Relaxed structures from a DFT study of interstitial Cu in BN (P63/mmc)

They can include metastable forms and reference structures, such as a clean host or a free molecule. Learned potentials proposed many of the starting structures, and made any amorphous part.

A periodic cell (B100CuN100, charge -1), relaxed in r2SCAN+rVV10:
201
Lattice="12.5026 0 0 6.2513 10.8276 0 0 0 13.0573" pbc="T T T"
N 7.514 2.879 1.549
N 1.268 0.718 1.583
N 3.767 0.719 1.573
N 6.267 0.717 1.561
N 8.768 0.717 1.585
N 11.269 0.717 1.6
B 2.517 1.439 1.583
B 5.017 1.438 1.569
B 7.517 1.44 1.565
B 10.019 1.447 1.608
B 12.52 1.442 1.591
N 2.519 2.881 1.583
N 5.015 2.881 1.566
N 10.018 2.883 1.636
N 12.522 2.881 1.584
B 3.767 3.603 1.577
B 6.267 3.603 1.557
B 8.765 3.618 1.624
B 13.768 3.604 1.586
N 3.766 5.046 1.574
N 6.263 5.045 1.551
N 13.772 5.045 1.573
B 5.018 5.767 1.573
B 7.527 5.76 1.621
B 12.505 5.759 1.648
B 15.016 5.767 1.579
N 5.018 7.212 1.591
N 7.519 7.212 1.629
N 12.517 7.212 1.619
N 15.019 7.212 1.587
B 6.275 7.931 1.607
B 8.784 7.93 1.639
B 11.253 7.929 1.632
B 13.761 7.93 1.595
B 16.269 7.933 1.597
N 6.269 9.379 1.599
N 8.768 9.383 1.568
N 11.268 9.383 1.553
N 13.769 9.379 1.577
N 16.27 9.379 1.603
B 7.521 10.1 1.585
B 10.019 10.1 1.569
B 12.516 10.098 1.565
B 15.018 10.101 1.591
B 17.522 10.101 1.604
B 11.271 3.622 1.657
N 8.752 5.039 1.708
N 11.279 5.041 1.741
N 10.018 7.228 1.717
B 10.012 5.772 2.16
N 9.961 5.772 3.849
B 8.742 5.074 4.443
N 12.487 5.809 4.62
B 12.502 7.245 4.623
N 11.251 7.951 4.602
B 9.986 2.91 4.726
N 8.734 3.634 4.657
N 11.215 3.64 4.742
B 11.145 5.137 4.679
N 7.492 5.788 4.659
B 9.998 7.13 4.652
B 7.489 7.236 4.72
N 8.736 7.936 4.719
B 11.234 9.379 4.734
B 3.728 0.727 4.848
B 6.232 0.736 4.834
B 8.735 0.743 4.839
N 7.483 1.465 4.838
N 9.981 1.463 4.829
B 4.979 2.903 4.848
B 7.488 2.912 4.777
B 12.46 2.925 4.817
N 6.232 3.626 4.812
N 13.724 3.633 4.834
B 6.243 5.071 4.786
B 13.714 5.083 4.758
N 14.983 5.795 4.823
B 14.99 7.239 4.814
N 6.235 7.955 4.834
N 13.751 7.967 4.752
B 8.739 9.372 4.799
B 13.739 9.404 4.8
N 9.984 10.112 4.812
N 12.485 10.12 4.8
B 1.226 0.736 4.866
B 11.232 0.743 4.861
N 2.477 1.459 4.873
N 4.979 1.457 4.852
N 12.478 1.467 4.866
B 2.469 2.908 4.861
N 3.727 3.626 4.867
B 3.73 5.072 4.855
N 4.987 5.79 4.86
B 4.987 7.235 4.854
N 16.241 7.959 4.871
B 6.235 9.398 4.861
B 16.238 9.403 4.869
N 7.486 10.115 4.858
N 14.989 10.127 4.857
N 17.487 10.124 4.887
Cu 10.419 6.058 6.422
N 1.268 0.715 8.134
N 3.769 0.713 8.137
N 6.269 0.714 8.134
N 8.77 0.716 8.15
N 11.271 0.716 8.15
B 2.519 1.437 8.129
B 5.019 1.436 8.13
N 2.517 2.881 8.132
N 5.019 2.881 8.133
B 3.768 3.603 8.127
N 3.768 5.047 8.13
N 5.02 7.212 8.149
B 16.272 7.934 8.137
N 16.272 9.378 8.137
B 15.022 10.099 8.138
B 17.523 10.099 8.136
B 7.52 1.436 8.152
B 10.02 1.438 8.178
B 12.521 1.437 8.152
N 7.519 2.88 8.201
N 12.519 2.882 8.198
B 6.269 3.602 8.177
B 13.77 3.602 8.176
N 6.269 5.046 8.202
N 13.769 5.047 8.207
B 5.019 5.768 8.152
B 15.021 5.769 8.156
N 15.021 7.212 8.155
B 6.27 7.933 8.18
B 13.773 7.935 8.192
N 6.271 9.376 8.151
N 8.771 9.375 8.205
N 11.271 9.375 8.214
N 13.771 9.377 8.157
B 7.52 10.099 8.155
B 10.02 10.098 8.182
B 12.521 10.098 8.16
N 10.019 2.881 8.267
B 8.765 3.597 8.314
B 11.27 3.595 8.299
B 7.513 5.765 8.315
B 12.528 5.768 8.319
N 7.519 7.209 8.27
N 12.523 7.212 8.294
B 8.763 7.937 8.304
B 11.276 7.939 8.322
N 11.272 5.042 8.431
N 10.018 7.213 8.431
N 8.754 5.036 8.467
B 10.003 5.755 8.505
B 1.233 0.736 11.423
B 3.734 0.736 11.416
B 6.235 0.736 11.418
B 8.735 0.736 11.431
B 11.235 0.737 11.435
N 2.483 1.458 11.409
N 4.984 1.458 11.405
N 7.485 1.458 11.422
N 9.985 1.458 11.443
N 12.485 1.458 11.429
B 2.483 2.902 11.417
B 4.985 2.902 11.412
B 7.486 2.902 11.45
N 3.734 3.624 11.405
N 6.235 3.623 11.426
N 13.736 3.624 11.437
B 3.734 5.068 11.419
B 6.235 5.067 11.449
N 4.984 5.789 11.421
N 14.987 5.79 11.428
B 4.985 7.233 11.429
B 14.986 7.233 11.435
N 6.234 7.955 11.438
N 13.737 7.955 11.445
N 16.237 7.955 11.418
B 6.234 9.398 11.432
B 13.736 9.398 11.434
B 16.237 9.399 11.421
N 7.484 10.12 11.427
N 9.985 10.12 11.434
N 12.486 10.12 11.425
N 14.987 10.12 11.417
N 17.487 10.12 11.419
B 9.985 2.902 11.482
B 12.485 2.902 11.459
N 8.735 3.623 11.484
N 11.236 3.623 11.489
B 8.736 5.068 11.512
B 11.235 5.067 11.519
B 13.735 5.068 11.459
N 7.484 5.789 11.481
N 9.985 5.789 11.514
N 12.486 5.79 11.489
B 7.485 7.232 11.478
B 9.985 7.232 11.516
B 12.486 7.233 11.485
N 8.734 7.955 11.482
N 11.236 7.955 11.485
B 8.735 9.397 11.454
B 11.235 9.398 11.455

A periodic cell (B48CuN48, charge -1), relaxed in r2SCAN+rVV10 with forces of up to 0.19 eV/Å left:
97
Lattice="3.7508 -6.4965 6.5286 -7.5016 0 6.5286 -5.001 -8.662 0" pbc="T T T"
B -2.499 -2.908 1.322
B -1.246 -0.737 1.317
N -1.243 -3.631 1.42
N 0.004 -1.464 1.438
B -5.004 -7.237 1.542
B -3.753 -5.068 1.529
B 0.005 -2.908 1.495
B -3.754 -9.406 1.6
N -3.756 -7.96 1.614
N -5.002 -5.793 1.573
N -2.503 -5.789 1.599
B -1.251 -5.067 1.573
B -2.505 -7.234 1.662
Cu -2.514 -1.471 3.05
N -1.254 -9.39 4.834
B -1.258 -7.945 4.835
N -0.008 -7.223 4.785
B -3.772 -12.27 4.934
N -2.511 -11.555 4.898
B -2.507 -10.11 4.915
N -2.507 -7.225 4.907
B -0.012 -5.779 4.866
N 1.24 -5.055 4.853
B -7.509 -10.122 4.993
N -3.748 -9.39 5.027
B -3.757 -7.948 5.003
B -7.504 -5.797 4.991
B -5.005 -5.784 5.034
B -2.508 -5.782 4.985
N -6.257 -5.061 4.988
N -1.256 -5.065 4.991
B -6.243 -3.613 4.971
N -5.013 -11.554 5.073
N -7.509 -7.233 5.115
N -5.001 -7.223 5.074
N -3.757 -5.066 5.067
N -5.002 -2.891 5.098
B -5.012 -10.099 5.164
B -8.77 -7.962 5.174
B -6.248 -7.961 5.192
B -3.741 -3.619 5.195
B -1.273 -3.621 5.159
B -5.003 -1.434 5.158
N -6.226 -9.376 5.344
N -8.79 -9.375 5.353
N -2.505 -2.935 5.373
N 1.25 -7.954 7.528
B -0.007 -7.232 7.84
N -2.501 -14.448 7.935
N -0.006 -10.128 7.916
N -1.26 -7.963 7.925
B -3.753 -13.731 8.006
B -1.257 -9.407 7.979
N -0.005 -5.786 7.957
N -3.752 -12.293 8.144
B -2.502 -11.57 8.123
N -2.504 -10.126 8.112
B -2.502 -7.244 8.095
B -1.25 -5.072 8.129
N -6.249 -12.295 8.249
B -5.002 -11.57 8.222
N -10.01 -10.125 8.249
B -3.754 -9.405 8.186
N -3.755 -7.961 8.186
B -5.006 -7.238 8.236
N -7.506 -5.79 8.204
N -5.003 -5.794 8.24
N -2.5 -5.8 8.163
B -6.254 -5.071 8.21
B -3.749 -5.073 8.234
N -6.254 -3.628 8.18
B -5.002 -2.905 8.241
B -7.502 -11.568 8.26
N -7.506 -10.126 8.3
N -5.002 -10.128 8.26
B -8.755 -9.403 8.254
B -6.257 -9.405 8.261
N -8.759 -7.955 8.259
N -6.257 -7.957 8.272
B -7.507 -7.235 8.251
N -3.754 -3.632 8.282
B -7.505 -10.113 11.341
N -6.253 -9.395 11.307
B -6.256 -7.948 11.315
N -5.005 -7.222 11.313
N -8.758 -13.72 11.393
B -8.762 -12.276 11.397
B -6.256 -12.281 11.447
N -7.508 -11.557 11.385
N -5.003 -11.561 11.431
B -5 -10.117 11.366
N -3.749 -9.392 11.396
B -3.754 -7.946 11.396
B -5.01 -5.778 11.354
B -7.507 -14.443 11.484
N -2.513 -7.224 11.514
N -6.263 -13.716 11.555

A periodic cell (B100CuN100, charge -1), relaxed in r2SCAN+rVV10:
201
Lattice="12.5026 0 0 6.2513 10.8276 0 0 0 13.0573" pbc="T T T"
N 16.256 9.379 0.979
B 16.255 7.929 1.27
B 15 10.104 1.275
B 17.51 10.103 1.284
N 8.752 0.725 1.364
N 11.256 0.724 1.368
B 10.004 1.443 1.424
N 5.008 7.208 1.364
N 14.999 7.208 1.354
B 6.256 7.934 1.428
B 13.752 7.934 1.415
N 6.261 9.377 1.372
N 13.747 9.378 1.359
B 7.507 1.439 1.518
B 12.502 1.438 1.518
B 5.004 5.773 1.517
B 15.004 5.772 1.508
N 12.505 7.215 1.55
B 7.501 10.099 1.522
B 12.507 10.1 1.515
N 1.25 0.716 1.564
N 3.753 0.717 1.638
N 6.256 0.717 1.563
B 2.5 1.438 1.625
B 5.005 1.438 1.628
N 2.502 2.883 1.628
N 5.003 2.883 1.639
N 7.505 2.882 1.603
N 10.004 2.882 1.559
N 12.504 2.882 1.593
B 3.752 3.607 1.622
B 6.254 3.605 1.628
B 8.755 3.604 1.608
B 11.254 3.604 1.601
B 13.754 3.605 1.616
N 8.754 5.049 1.644
N 11.254 5.049 1.628
N 13.755 5.05 1.586
N 3.753 5.051 1.557
N 6.253 5.05 1.605
B 7.503 5.771 1.612
B 10.004 5.771 1.643
B 12.505 5.771 1.595
N 7.503 7.215 1.567
N 10.005 7.214 1.639
B 8.753 7.936 1.609
B 11.256 7.936 1.601
N 8.753 9.379 1.603
N 11.256 9.38 1.598
B 10.004 10.1 1.625
Cu 16.243 9.37 3.027
B 3.748 0.729 4.907
N 2.499 1.451 4.914
N 4.997 1.451 4.907
B 2.498 2.894 4.914
B 4.998 2.894 4.907
B 7.499 2.891 4.946
N 3.748 3.615 4.914
N 6.248 3.615 4.905
N 8.751 3.613 4.929
N 11.25 3.613 4.938
N 13.751 3.616 4.92
B 6.246 5.061 4.944
B 8.748 5.058 4.907
B 11.252 5.058 4.912
N 7.498 5.784 4.923
N 10 5.781 4.894
N 12.502 5.783 4.935
B 10 7.228 4.905
N 8.747 7.948 4.921
N 11.253 7.947 4.925
B 8.747 9.393 4.943
B 11.253 9.393 4.943
N 10 10.114 4.904
B 1.248 0.729 4.995
B 6.249 0.729 4.987
N 7.494 1.455 5.032
N 12.506 1.455 5.043
B 10 2.879 4.977
B 12.501 2.891 4.961
B 3.748 5.059 4.995
B 13.754 5.06 4.96
N 5 5.774 5.034
N 15 5.775 5.041
B 7.486 7.233 4.966
B 12.514 7.233 4.974
B 16.25 9.389 4.988
N 7.506 10.115 5.033
N 12.494 10.115 5.03
N 10 1.445 5.097
N 6.244 7.95 5.09
N 13.756 7.95 5.095
B 8.74 0.717 5.177
B 11.26 0.716 5.179
B 4.984 7.222 5.179
B 15.017 7.222 5.182
B 6.244 9.405 5.174
B 13.756 9.405 5.177
N 17.534 10.131 5.349
N 16.252 7.908 5.36
N 14.968 10.132 5.354
N 1.252 0.717 8.2
N 3.752 0.717 8.169
N 6.253 0.717 8.196
N 8.753 0.72 8.243
N 11.254 0.72 8.246
B 2.501 1.438 8.174
B 5.003 1.438 8.171
B 7.505 1.437 8.205
B 10.003 1.438 8.229
B 12.501 1.438 8.211
N 2.502 2.883 8.172
N 5.003 2.882 8.167
N 7.503 2.883 8.191
N 10.003 2.885 8.21
N 12.503 2.883 8.198
B 3.752 3.606 8.173
B 6.253 3.605 8.176
B 8.753 3.604 8.188
B 11.252 3.604 8.193
B 13.753 3.604 8.182
N 3.752 5.048 8.197
N 6.253 5.048 8.191
N 8.753 5.048 8.18
N 11.252 5.048 8.183
N 13.752 5.048 8.193
B 5.003 5.772 8.2
B 7.503 5.77 8.186
B 10.002 5.77 8.176
B 12.502 5.77 8.189
B 15.003 5.772 8.207
N 5.004 7.213 8.24
N 7.505 7.212 8.204
N 10.003 7.213 8.177
N 12.501 7.212 8.205
N 15.001 7.213 8.239
B 6.252 7.935 8.225
B 8.752 7.935 8.185
B 11.253 7.935 8.185
B 13.754 7.935 8.224
B 16.254 7.938 8.216
N 6.255 9.377 8.242
N 8.754 9.378 8.191
N 11.253 9.378 8.189
N 13.752 9.377 8.241
B 7.501 10.099 8.204
B 10.003 10.1 8.176
B 12.505 10.099 8.2
B 15.006 10.099 8.219
B 17.502 10.099 8.22
N 16.255 9.379 8.254
B 8.749 0.729 11.33
B 11.251 0.728 11.333
N 10 1.451 11.346
B 4.998 7.226 11.326
B 15.002 7.226 11.323
N 6.249 7.948 11.346
N 13.75 7.948 11.337
N 16.251 7.945 11.292
B 6.25 9.393 11.33
B 13.751 9.393 11.326
B 16.251 9.392 11.304
N 14.999 10.115 11.296
N 17.504 10.114 11.298
B 1.249 0.729 11.381
B 3.75 0.73 11.414
B 6.25 0.73 11.379
N 2.5 1.451 11.412
N 4.999 1.452 11.415
N 7.498 1.452 11.367
N 12.502 1.451 11.37
B 2.499 2.894 11.409
B 4.999 2.895 11.412
B 7.499 2.894 11.398
B 10 2.893 11.387
B 12.501 2.894 11.394
N 3.749 3.616 11.407
N 6.249 3.617 11.414
N 8.749 3.617 11.409
N 11.251 3.616 11.403
N 13.752 3.616 11.404
B 3.749 5.06 11.374
B 6.248 5.061 11.395
B 8.749 5.06 11.417
B 11.25 5.06 11.41
B 13.752 5.06 11.387
N 4.999 5.781 11.364
N 7.499 5.782 11.41
N 9.999 5.782 11.421
N 12.501 5.782 11.396
N 15.001 5.781 11.359
B 7.498 7.227 11.388
B 10 7.226 11.414
B 12.502 7.227 11.378
N 8.75 7.948 11.41
N 11.25 7.948 11.401
B 8.75 9.392 11.397
B 11.251 9.393 11.394
N 7.501 10.114 11.368
N 10 10.114 11.414
N 12.499 10.115 11.366

A periodic cell (B48CuN48, net moment 1 μB), relaxed in r2SCAN+rVV10 with forces of up to 0.16 eV/Å left:
97
Lattice="3.7508 -6.4965 6.5286 -7.5016 0 6.5286 -5.001 -8.662 0" pbc="T T T"
N -2.494 -5.78 1.209
B -3.741 -5.049 1.33
N -1.225 -3.579 1.285
B -2.482 -2.86 1.365
B -3.73 -9.374 1.544
N -3.73 -7.933 1.485
B -4.978 -7.209 1.517
N -4.985 -5.765 1.471
N -2.48 -1.428 1.517
N 0.02 -1.431 1.522
B -1.228 -0.707 1.547
N -6.228 -7.927 1.595
Cu -2.041 -4.576 3.283
B -8.744 -7.942 4.84
N -7.492 -7.221 4.843
B -7.494 -5.776 4.83
N -2.495 -11.544 4.878
B -2.493 -10.1 4.877
N -8.746 -9.386 4.903
N -6.248 -9.387 4.945
N -3.744 -9.381 4.914
N -1.241 -9.379 4.853
B -6.242 -7.942 4.897
B -1.242 -7.939 4.949
N -4.995 -7.214 4.934
N -6.244 -5.051 4.887
B -6.249 -3.608 4.884
B -4.997 -1.443 4.902
B -3.739 -12.27 4.982
B -7.499 -10.105 4.997
B -4.993 -10.101 4.969
B -3.745 -7.938 4.954
N -2.493 -7.225 5.021
N 0.01 -7.216 4.977
B -4.999 -5.771 4.99
N 1.261 -5.052 5.005
N -5 -2.885 4.969
N -4.985 -11.542 5.057
B -2.491 -5.78 5.11
B 0.018 -5.779 5.119
B -3.761 -3.601 5.119
N -2.498 -2.885 5.148
N -3.756 -5.048 5.152
B -1.228 -3.605 5.171
N -1.222 -5.061 5.335
N 0.017 -10.092 7.898
B -9.985 -7.213 7.913
B -8.729 -5.05 7.921
N -8.735 -7.929 8.025
B -7.479 -7.211 8.031
N -7.471 -5.774 7.951
B -7.476 -2.87 7.974
B -2.48 -11.536 8.097
N -9.982 -10.095 8.121
N -2.479 -10.092 8.11
B -8.732 -9.37 8.118
B -1.23 -9.371 8.052
N -6.231 -7.931 8.133
N -1.229 -7.931 8.145
B 0.021 -7.206 8.139
B -6.232 -5.046 8.065
N -6.232 -3.6 8.07
B -4.982 -2.878 8.147
B -3.727 -13.703 8.178
N -6.232 -12.26 8.24
N -3.727 -12.259 8.179
B -7.484 -11.538 8.221
B -4.98 -11.54 8.209
N -7.484 -10.094 8.182
N -4.982 -10.096 8.191
B -6.232 -9.373 8.173
B -3.731 -9.374 8.168
N -3.73 -7.931 8.187
B -4.981 -7.208 8.166
B -2.48 -7.207 8.198
N -4.984 -5.764 8.167
N -2.478 -5.764 8.241
N 0.025 -5.766 8.218
B -3.731 -5.046 8.214
B -1.226 -5.042 8.233
N -3.733 -3.601 8.214
B -7.493 -14.435 11.349
N -6.242 -13.715 11.327
B -6.246 -12.27 11.316
N -4.992 -11.551 11.309
N -7.498 -11.547 11.315
B -7.494 -10.103 11.335
B -4.996 -10.107 11.323
N -6.244 -9.378 11.328
N -3.746 -9.383 11.346
N -8.743 -13.712 11.365
B -8.748 -12.269 11.358
B -6.243 -7.936 11.4
B -3.743 -7.94 11.364
N -4.992 -7.214 11.391
N -2.493 -7.216 11.371
B -4.993 -5.77 11.421

A periodic cell (B48CuN48, charge +1), relaxed in r2SCAN+rVV10 with forces of up to 0.10 eV/Å left:
97
Lattice="3.7508 -6.4965 6.5286 -7.5016 0 6.5286 -5.001 -8.662 0" pbc="T T T"
N -6.262 -7.936 1.747
N -3.759 -7.944 1.714
B -5.008 -7.216 1.709
B -2.504 -7.222 1.674
N -5.008 -5.778 1.656
N -2.508 -5.78 1.684
B -3.758 -5.058 1.674
B -1.259 -5.068 1.73
N -3.759 -3.614 1.685
B -3.735 -9.376 1.767
N -1.262 -3.62 1.827
B -2.519 -2.897 1.781
N -2.515 -1.448 1.778
N -0.011 -1.449 1.839
B -1.282 -0.702 1.833
B 0.004 -2.927 1.879
B -4.997 -1.442 4.745
N -8.759 -9.383 4.846
B -8.759 -7.939 4.849
N -0.01 -7.219 4.843
B -6.243 -3.617 4.783
N -5.008 -2.885 4.802
B -3.762 -12.272 4.921
N -2.511 -11.554 4.911
N -5.011 -11.549 4.942
B -7.51 -10.107 4.91
B -2.51 -10.11 4.918
N -6.261 -9.383 4.934
N -3.758 -9.386 4.937
N -1.262 -9.384 4.882
B -6.261 -7.939 4.923
B -3.762 -7.942 4.933
B -1.264 -7.941 4.885
N -7.512 -7.215 4.891
N -5.011 -7.218 4.928
N -2.511 -7.22 4.922
B -7.509 -5.776 4.854
B -5.008 -5.777 4.904
B -2.511 -5.777 4.925
B -0.01 -5.774 4.887
N -3.761 -5.053 4.913
N -1.259 -5.056 4.927
N 1.244 -5.056 4.88
N -6.26 -5.048 4.859
B -3.756 -3.611 4.886
B -1.259 -3.613 4.939
N -2.509 -2.888 4.92
B -5.01 -10.105 4.951
Cu -7.933 -1.903 6.5
N -6.258 -12.273 8.118
N -3.758 -12.272 8.148
B -7.507 -11.552 8.133
B -5.009 -11.551 8.118
N -7.509 -10.109 8.134
N -5.008 -10.108 8.104
N -2.507 -10.108 8.123
B -6.259 -9.387 8.109
B -3.757 -9.388 8.096
N -6.26 -7.943 8.116
N -3.757 -7.943 8.098
N -1.257 -7.943 8.133
B -5.009 -7.223 8.104
B -2.506 -7.219 8.1
N -5.007 -5.781 8.144
N -2.507 -5.777 8.103
B -3.756 -5.056 8.132
B -1.258 -5.054 8.123
B -3.764 -13.71 8.197
B -2.508 -11.552 8.15
N -10.008 -10.112 8.243
B -8.754 -9.387 8.175
B -1.258 -9.386 8.151
N -8.76 -7.945 8.169
B -7.509 -7.223 8.155
B -0.015 -7.217 8.197
N -7.509 -5.78 8.21
N -0.007 -5.777 8.167
B -6.254 -5.067 8.225
N -3.757 -3.613 8.163
B -4.999 -2.896 8.248
N -6.248 -3.624 8.328
B -3.736 -7.914 11.066
N -2.492 -7.207 11.134
N -3.763 -9.377 11.235
N -5.008 -7.22 11.218
B -7.504 -14.424 11.26
N -8.76 -13.715 11.32
N -6.258 -13.712 11.343
N -5.011 -11.55 11.34
B -5.03 -10.122 11.256
N -6.267 -9.385 11.278
B -6.279 -7.941 11.268
B -5.011 -5.761 11.316
B -8.762 -12.269 11.387
B -6.265 -12.272 11.357
N -7.511 -11.549 11.374
B -7.522 -10.109 11.359

A periodic cell (B48CuN48, charge +1), relaxed in HSE06 with forces of up to 0.14 eV/Å left:
97
Lattice="3.7508 -6.4965 6.5286 -7.5016 0 6.5286 -5.001 -8.662 0" pbc="T T T"
B -2.48 -7.215 1.697
N -4.991 -5.774 1.716
N -2.491 -5.775 1.682
B -3.737 -5.052 1.7
B -1.24 -5.055 1.671
N -3.743 -3.612 1.712
N -1.242 -3.61 1.734
B 0.01 -2.902 1.741
B -3.724 -9.383 1.787
N -6.24 -7.945 1.823
N -3.736 -7.939 1.774
B -4.973 -7.202 1.802
B -2.497 -2.899 1.79
N 0.007 -1.443 1.834
N -2.505 -1.453 1.906
B -1.262 -0.745 1.984
N 1.249 -5.04 4.74
B -3.748 -12.258 4.834
N -2.493 -11.545 4.85
N 0.006 -7.214 4.818
B -0.001 -5.767 4.812
N -4.995 -11.544 4.911
B -7.496 -10.105 4.95
B -4.993 -10.101 4.947
B -2.493 -10.101 4.9
N -8.745 -9.381 4.92
N -3.742 -9.381 4.937
N -1.242 -9.38 4.888
B -8.744 -7.938 4.903
B -3.744 -7.937 4.945
B -1.248 -7.938 4.881
N -7.496 -7.215 4.932
N -2.493 -7.215 4.921
B -7.494 -5.772 4.906
B -4.993 -5.772 4.937
B -2.495 -5.772 4.922
N -6.244 -5.051 4.909
N -3.744 -5.05 4.937
N -1.243 -5.05 4.893
B -6.239 -3.613 4.862
B -3.743 -3.608 4.931
B -1.244 -3.606 4.922
N -4.994 -2.885 4.891
N -2.493 -2.885 4.949
B -4.986 -1.445 4.86
N -6.245 -9.381 4.953
B -6.245 -7.936 4.957
N -4.994 -7.216 4.95
Cu 2.944 -6.75 6.563
N -6.242 -12.271 8.146
B -7.493 -11.547 8.134
N -7.492 -10.104 8.137
N -4.991 -10.106 8.131
B -6.241 -9.383 8.125
B -3.74 -9.386 8.137
N -6.244 -7.939 8.122
N -3.741 -7.942 8.126
B -7.492 -7.215 8.141
B -4.992 -7.22 8.109
N -7.492 -5.771 8.149
N -4.991 -5.776 8.119
N -2.493 -5.775 8.141
B -6.24 -5.054 8.141
B -3.742 -5.05 8.122
N -3.743 -3.606 8.133
N -3.743 -12.275 8.199
B -4.995 -11.547 8.155
B -2.493 -11.548 8.205
N -9.993 -10.105 8.214
N -2.49 -10.109 8.168
B -8.739 -9.383 8.172
B -1.242 -9.385 8.208
N -8.741 -7.94 8.175
N -1.242 -7.941 8.21
B -2.492 -7.218 8.151
B -1.246 -5.051 8.173
N -6.246 -3.608 8.179
B -4.992 -2.888 8.173
B -3.76 -13.706 8.277
B -0.002 -7.22 8.307
N 0.006 -5.776 8.252
N -8.741 -13.705 11.242
B -3.72 -7.959 11.226
N -4.991 -7.213 11.223
B -5.004 -5.738 11.177
B -7.484 -14.428 11.282
B -8.743 -12.256 11.331
N -6.244 -9.38 11.346
N -3.741 -9.387 11.316
B -6.267 -7.949 11.29
N -2.488 -7.215 11.289
N -6.244 -13.711 11.374
B -6.244 -12.266 11.384
N -7.494 -11.544 11.375
N -4.994 -11.545 11.402
B -7.498 -10.103 11.383
B -4.995 -10.108 11.35

A periodic cell (B48CuN48, net moment 1 μB), relaxed in HSE06 with forces of up to 0.13 eV/Å left:
97
Lattice="3.7508 -6.4965 6.5286 -7.5016 0 6.5286 -5.001 -8.662 0" pbc="T T T"
B -2.497 -7.201 1.734
N -5 -5.76 1.683
N -2.5 -5.76 1.694
B -3.75 -5.038 1.679
B -1.25 -5.04 1.722
N -3.749 -3.594 1.666
N -6.254 -7.918 1.837
N -3.749 -7.92 1.849
B -5 -7.196 1.799
N -1.254 -3.598 1.83
B -2.505 -2.876 1.779
N -2.507 -1.43 1.818
B 0.002 -2.895 1.935
B -1.272 -0.693 1.944
B -3.728 -9.357 1.956
N 0 -1.427 2.105
B -6.255 -3.602 4.682
B -4.996 -1.422 4.703
N -8.75 -9.367 4.844
B -8.753 -7.923 4.849
N -0.006 -7.201 4.811
B -7.503 -5.76 4.83
N -6.25 -5.041 4.808
N 1.245 -5.034 4.834
N -5.004 -2.87 4.757
B -3.751 -12.257 4.925
N -2.499 -11.536 4.926
B -7.504 -10.089 4.933
N -1.247 -9.368 4.907
B -1.252 -7.924 4.894
N -7.503 -7.202 4.906
N -2.502 -7.201 4.942
B -5.004 -5.759 4.895
B -2.503 -5.757 4.932
B -0.004 -5.759 4.859
N -3.754 -5.036 4.907
N -1.252 -5.036 4.93
B -3.758 -3.591 4.874
N -2.505 -2.871 4.938
N -5.002 -11.535 4.985
B -5.002 -10.09 4.999
B -2.497 -10.091 4.954
N -6.254 -9.366 4.99
N -3.749 -9.369 4.992
B -6.254 -7.922 4.957
B -3.751 -7.925 4.973
N -5.001 -7.202 4.957
B -1.254 -3.593 4.959
Cu -7.509 -1.424 6.66
N -6.252 -12.255 8.113
B -7.502 -11.533 8.14
B -5.001 -11.534 8.11
N -7.503 -10.09 8.143
N -5.002 -10.092 8.078
N -2.498 -10.092 8.093
B -6.251 -9.368 8.096
B -3.75 -9.367 8.081
B -1.249 -9.368 8.131
N -6.253 -7.924 8.09
N -3.75 -7.923 8.059
N -1.247 -7.926 8.115
B -5 -7.202 8.087
B -2.499 -7.202 8.088
N -5.003 -5.756 8.111
N -2.501 -5.757 8.087
B -3.751 -5.036 8.119
B -1.251 -5.037 8.121
B -3.754 -13.697 8.229
N -3.749 -12.257 8.151
B -2.499 -11.533 8.15
B -8.747 -9.367 8.229
N -8.753 -7.925 8.204
B -7.501 -7.203 8.151
B -0.003 -7.202 8.209
N -7.502 -5.758 8.19
N 0 -5.759 8.178
B -6.25 -5.04 8.206
N -3.752 -3.592 8.173
N -6.247 -3.598 8.339
B -4.995 -2.874 8.297
N -9.995 -10.091 8.358
N -3.751 -9.399 11.055
N -5.029 -7.185 11.063
N -2.474 -7.187 11.078
B -7.494 -14.418 11.211
B -5 -10.099 11.191
B -6.26 -7.917 11.205
B -3.753 -7.926 11.191
B -5.012 -5.756 11.22
N -8.753 -13.701 11.275
N -6.249 -13.696 11.323
B -6.252 -12.255 11.341
N -5.002 -11.538 11.308
N -6.25 -9.366 11.255
B -8.752 -12.26 11.378
N -7.502 -11.533 11.376
B -7.497 -10.088 11.365
